Calculated properties

As4 Ga3 In4 P3 (R3m) / revTPSS (remark: doubtful: the gap is so narrow that the bands may be crossed or inverted) / calculated minimum direct band gap: 0.077 eV
Hg3 Se2 Te2 Zn1 (Amm2) / PET-OMAD-S (machine-learned potential) (remark: without LO-TO splitting) / highest optical phonon frequency at Γ: 171 1/cm
O6 Sr2 Ti1 Zr1 (C2/m) / HISS (remark: doubtful) / hole effective mass m_h* harmonically averaged over directions: 1.706 m₀
scheelite-type CaMoO4 (I41/a), +3% biaxial strain in the (110) plane / DD-RSH-CAM / calculated minimum direct band gap: 6.483 eV [lab value: unstrained CaMoO4 (I41/a): band gap = 4.76 eV (single crystal, optical absorption edge)]
Mg1 S1 Se4 Zn4 (I-4m2) / DFT-HSE06 / a-axis lattice constant: 4.021 Å / lattice parameter c: 28.56 Å / crystallographic density D_x: 4.558 g/cm3 / average nearest-neighbor distance ⟨d_NN⟩: 2.451 Å / shortest Se–neighbor distance in the first coordination shell: 2.465 Å / maximum first-shell Se–neighbour separation r_max: 2.552 Å
chalcopyrite ZnSiN2 / PET-MAD-S 1.6 (machine-learned potential) / bulk modulus K: 205 GPa
Al1 Cu2 Ga1 Se4 (I-4) / DFT-PBEsol / volume per atom: 21.4 A^3/atom
Cd1 Ge2 Sb4 Zn1 (I-4) / DFT-r2SCAN / volume per atom: 30.0 A^3/atom
Rh2As2SeS (P21) / DFT-PBEsol / conduction-band effective mass: 0.46 m₀
rock-salt BP / DFT-r2SCAN / density of states within about 0.2 eV of the Fermi energy: 0.352 states/eV per atom / average v_F: 11.72 10⁵ m/s / energy relative to zinc blende: 1206 meV atom⁻¹
Cd5Hg3Se4Te4 (R3m) / DFT-PBEsol / calculated band-gap energy: 0.00 eV
CuMoO4-III, under biaxial strain of -3% in the (010) plane / PET-OMat-S (machine-learned potential) (remark: not the ground state) / ΔE vs. the undeformed cell: 11.35 meV atom⁻¹ / mean in-plane stress (negative in compression): -5.428 GPa